Calculated properties

Crystal  Symmetry  System  Functional  Remark  Calculated VBM–CBM gap [eV]  experiment
Al2CuSc3  P4/mmm, No. 123  -  HISS  -  0.00  -
Ga2S3TeTl2  Pm, No. 6  -  DFT-HSE06  doubtful: it relaxed to a cell whose proportions differ from the given one's by over 8%  0.97  -
IrPtRh2(110)  P4/mmm, No. 123  film thickness 7.6 Å  TM  -  0.00  -
BiNa3(10-10)  P-3c1, No. 165  film thickness 13.5 Å  HSE12s+SOC  -  0.00  BiNa3 (bilayer (two triple layers), (001) oriented, P63/mmc): band gap = 0.41 eV (few layers, film, 2 layers, 5 K, scanning tunnelling spectroscopy)
ZrSn3S7Se  Pm  -  GLLB-SC  -  1.16  -
Ta5W3(110)  P4/mmm, No. 123  film thickness 6.8 Å  DFT-HSE06  -  0.00  -
RhTaO4  P2/c  (001) surface, 5.1 Å film  HSE12s  -  2.31  -
BaO2Zn(100)  Pnma, No. 62  film thickness 6.0 Å  DFT-HSE06  -  2.64  -
CaIrRuSi2(100)  I-4m2, No. 119  film thickness 6.2 Å  DFT-PBEsol  -  0.00  -
CdS2Zn(010)  Pna2_1, No. 33  film thickness 11.9 Å  DFT-HSE06  -  3.06  -
AgAlRuTi(100)  I-4m2, No. 119  film thickness 5.6 Å  HSEsol  -  0.00  -
CdMgTe2(110)  Pmc2_1, No. 26  film thickness 15.8 Å  HSE12s  -  2.62  -
CuLaO3(010)  Ama2, No. 40  film thickness 6.3 Å  DFT-HSE06  -  2.12  -
V2Mn3Al  P4/mmm  -  SOGGA  doubtful  0.00  -
Pt2S3Se  P-3m1, No. 164  -  HSE06+D3(BJ)  -  0.83  -
Cl5Cs2HfI  I4mm, No. 107  -  DFT-HSE06  -  4.29  -
Ta2Te3  C2/m  sheet, 2 layers  HISS  -  0.00  -
As3GaIn3P(11-20)  P3m1, No. 156  film thickness 10.5 Å  DFT-HSE06  -  1.62  -
Sr2PtIn6  P-3m1  (10-10) surface, 11.4 Å film  DFT-PBEsol  -  0.00  -
CaZrV2O8  I-4m2  (100) surface, 10.5 Å film  DFT-PBEsol  -  2.46  -
NScSnTi(10-10)  P6_3mc, No. 186  film thickness 13.7 Å  HSEsol  -  0.00  -
KO3Ta  C2/c, No. 15  -  DFT-HSE06  -  5.03  KO3Ta (perovskite, Pm-3m): band gap = 3.5 eV
MnPd3S4  P4_2/m, No. 84  -  PBEsol+DMFT  -  0.00  -
Co3Ir3Nb2  Fmmm, No. 69  -  DFT (LDA)  -  0.00  -
Hf3N4Sc2  P-3m1, No. 164  -  HSE12s  -  0.00  -
AuZn5  P21/m  (001) surface, 11.3 Å film  optB88-vdW  -  0.00  -
AsGa4N3(010)  Cm, No. 8  film thickness 6.7 Å  DFT-HSE06  -  1.95  -
InNbTi2(110)  P4/mmm, No. 123  film thickness 9.4 Å  DFT-PBEsol  -  0.00  -
CuAlTe2  I-42d  -  r2SCAN+D3(BJ)  -  1.77  band gap = 2.06 eV
IrAuSn4  -  (101) film, about 11 Å thick ({111} on the underlying cubic axes)  DFT-HSE06  -  0.00  -
Ge3RuSr(11-20)  P6_3/mmc, No. 194  film thickness 12.3 Å  DFT-HSE06  -  0.00  -
NOZr3(0001)  R-3, No. 148  film thickness 10.4 Å  DFT-HSE06  -  0.00  -